## Li₃Al₂ (R3̄m)
revPBE+D3 results
V/N: 14.5 Å^3/atom

## α-WSi₂
optB86b-vdW results
V/N: 13.6 Å^3/atom
observed: volume = 13.48 Å³/atom (diffraction)

## Bi₄GeTe₇ (P3̄m1)
vdW-DF3-opt2 results
V/N: 33.2 Å^3/atom

## Tl₂Cu₂SnS₄ (Ibam)
DFT (LDA) results
V/N: 21.0 Å^3/atom
observed: volume = 22.58 Å³/atom (175 K, diffraction)

## Ba₂ZnV₂O₈ (P2₁/c)
revPBE results
V/N: 16.5 Å^3/atom
observed: volume = 15.12 Å³/atom (diffraction)

## Cu2O(SO4) (C2/m)
r2SCAN+D4 results
V/N: 11.7 Å^3/atom
observed: volume = 11.94 Å³/atom (diffraction)

## LiCu₃TiS₄ (P4̄3m)
r2SCAN+rVV10 results
V/N: 17.9 Å^3/atom

## Ti₅Ge₃ (P6₃/mcm)
rev-vdW-DF2 results
V/N: 15.9 Å^3/atom
observed: volume = 16.06 Å³/atom (diffraction)

## B2 TmAu
SCAN results
V/N: 21.2 Å^3/atom
observed: volume = 21.80 Å³/atom (diffraction)

## tetragonal scheelite BiVO₄
DFT (LDA) results
V/N: 12.2 Å^3/atom
observed: BiVO4 (Pbcn): volume = 13.46 Å³/atom (diffraction)

## defect chalcopyrite HgIn₂Se₄
hybrid DFT (HSE06) results
V/N: 29.7 Å^3/atom
observed: volume = 28.00 Å³/atom (diffraction)

## CsCl-type RhGa
DFT (r2SCAN) results
V/N: 13.5 Å^3/atom
observed: volume = 13.55 Å³/atom (diffraction)

## ErAu (Pm3̄m)
r2SCAN+D4 results
V/N: 21.9 Å^3/atom
observed: volume = 21.94 Å³/atom (diffraction)

## TlAgSe₂ (P3̄1m)
PBE+D3 results
V/N: 27.8 Å^3/atom
observed: volume = 28.01 Å³/atom (diffraction)

## spinel MnV₂O₄
SCAN results
V/N: 10.8 Å^3/atom
observed: volume = 11.04 Å³/atom (diffraction)

## AuTeI (P21/c)
revPBE results
remark: it relaxed far from the starting structure
V/N: 51.2 Å^3/atom
observed: volume = 32.36 Å³/atom (diffraction)

## Ni2ZrAl (Fm-3m)
RPBE results
V/N: 14.7 Å^3/atom

## Cu₄O₃ (I4₁/amd)
AM05 results
V/N: 11.8 Å^3/atom
observed: volume = 12.09 Å³/atom (diffraction)

## rock-salt ThS
LAK results
V/N: 24.3 Å^3/atom
observed: volume = 22.80 Å³/atom (diffraction)

## hexagonal PtPb
revTPSS results
V/N: 21.9 Å^3/atom
observed: volume = 21.49 Å³/atom (diffraction)

## monoclinic WO3 (P21/c)
r2SCAN+rVV10 results
V/N: 12.8 Å^3/atom
observed: volume = 13.22 Å³/atom (diffraction)

## GaBr₃ (P2₁/c)
B3LYP results
remark: it relaxed far from the starting structure
V/N: 132.6 Å^3/atom
observed: volume = 32.76 Å³/atom (diffraction)

## Cr₅B₃ (I4/mcm)
hybrid DFT (HSE06) results
V/N: 10.1 Å^3/atom
observed: volume = 9.18 Å³/atom (diffraction)

## tetragonal Mn2Sb (P4/nmm)
LAK results
V/N: 20.4 Å^3/atom
observed: volume = 18.17 Å³/atom (diffraction)

## anduoite (RuAs₂)
OFR2 results
V/N: 16.7 Å^3/atom
observed: volume = 16.61 Å³/atom (diffraction)

## pyrochlore Yb₂Ti₂O₇
revTPSS results
V/N: 11.5 Å^3/atom
observed: volume = 11.48 Å³/atom (293 K, diffraction)

## β-LiAl (Fd3̄m)
PBE0 results
V/N: 15.8 Å^3/atom

## wurtzite CdS (P6₃mc)
DFT (r2SCAN) results
V/N: 25.4 Å^3/atom
observed: volume = 25.12 Å³/atom (diffraction)

## A15 Nb₃Pb (Pm3̄n)
BLYP results
V/N: 20.2 Å^3/atom
observed: volume = 18.30 Å³/atom (diffraction)

## celestine (SrSO4) (Pnma)
r2SCAN0 results
V/N: 12.7 Å^3/atom
observed: volume = 12.83 Å³/atom (diffraction)

## Te-I
optB86b-vdW results
V/N: 33.3 Å^3/atom
observed: volume = 33.99 Å³/atom (diffraction)

## KY(TeO3)2 (Pnma)
MS2 results
V/N: 17.5 Å^3/atom
observed: volume = 17.39 Å³/atom (298 K, diffraction)